Simulation summary

1. BrCl4Cs2IRh (space group I4mm, tetragonal): PBEsol+DMFT highest long-lived on-site d-electron moment in the paramagnetic (PM) phase 0.625 μ_B, maximum short-time (τ = 0) d-shell moment 1.364 μ_B
2. ordered GaSb$_{0.25}$P$_{0.75}$ (space group P6$_3$mc): PBEsol K$_0$ 74 GPa
3. V$_2$MoS$_8$ (space group Cmm2): PBEsol E$_f$ -0.4 eV per atom
4. Ta2O5 (space group C2/m): DD-r2SCANH (remark: doubtful: a label or description may not fit the structure that was computed) calculated smallest direct gap 5.913 eV [experimental value: Ta2O5 (Amm2): band gap = 4.0 eV (powder, diffuse reflectance)]
5. Sr2Au10AlGa (space group P-4m2): PBEsol 589 nm reflectivity 63.12 %, 193 nm extinction coefficient 1.545
6. Ca$_2$Au$_4$AgSn$_3$ (space group P$\bar{4}$m2): r2SCAN-L (remark: doubtful: it includes the strain energy of another functional's geometry) E$_f$ -0.4 eV per atom
7. W$_3$Co$_2$Al$_3$ (space group P$\bar{6}$2m), in the Ti$_3$Co$_2$Al$_3$ lattice: PBEsol mean density of states in a window of roughly ±0.2 eV centred on E$_F$ 0.790 states/eV per atom, G$_{VRH}$ 60.82 GPa, E$_{VRH}$ 165.7 GPa, elastic modulus C$_{11}$ 277.4 GPa, elastic modulus C$_{12}$ 148.2 GPa, elastic modulus C$_{13}$ 178.2 GPa
8. BaZrN$_2$ (space group R$\bar{3}$m): r2SCAN+SOC E$_f$ -1.3 eV per atom
9. C4N5Se3 (space group P-1), -2% biaxial strain in the (001) plane: r2SCAN+D3(BJ) average volume per atom 14 Å3/atom
10. Ga2SiSe (space group Cm): MACE-MPA-0 (machine-learned potential) average volume per atom 24 Å3/atom
11. HfZr$_2$VSe$_8$ (space group P2/m): r2SCAN+rVV10 magnetization M 0.1 μB/atom
12. Co$_6$SnTeSe (space group I4mm), ferromagnetic configuration: r2SCAN magnetization M 0.7 μB/atom
13. TaMoCN (space group P3m1), +0.5% biaxial strain parallel to (0001): SevenNet-0 (machine-learned potential) energy relative to the unstrained structure 0.742 meV per atom, mean in-plane normal stress in the tension-positive convention 2.165 GPa
14. HfZn$_3$AlGa$_2$ (space group C2/c): HSE06 mean density of states in a window of roughly ±0.4 eV centred on E$_F$ 0.217 states/eV per atom
15. MoFe$_8$ (space group I4/mmm): r2SCAN (remark: doubtful: it includes the strain energy of another functional's geometry) E$_f$ 0.4 eV per atom
16. Ca$_2$LaSbO$_6$ (space group P2$_1$/c): r2SCAN average volume per atom 14 Å3/atom
17. Mn$_2$Ir$_4$GaAl (space group P4/mmm): HSE06 (remark: doubtful: it includes the strain energy of another functional's geometry) E$_f$ -0.7 eV per atom
18. Ru$_3$Cu$_4$Co (space group Amm2): SevenNet-l3i5 (machine-learned potential) average volume per atom 13 Å3/atom
19. C$_2$H$_{14}$F$_4$O$_5$SeZr (space group P$\bar{1}$): r2SCAN+D3(BJ) (remark: doubtful) direction-averaged hole mass m$_h$ (harmonic mean) 6.988 mₑ
20. Cu$_4$CdHgCl$_8$ (space group Amm2): LDA average volume per atom 21 Å3/atom
21. SrCaIr$_2$Al$_6$ (space group Amm2): PET-OMat-S (machine-learned potential) average volume per atom 20 Å3/atom
22. C$_{14}$H$_{24}$Pb$_2$ (space group C2/m): DSH calculated band gap 7.3 eV
23. HfFe$_2$In (space group P4/mmm): MACE-MPA-0 (machine-learned potential) (remark: without LO-TO splitting) highest optical phonon frequency at Γ 218 cm^-1
24. CaFe$_3$O$_4$ (space group R$\bar{3}$c): PBE+U E$_f$ -1.9 eV per atom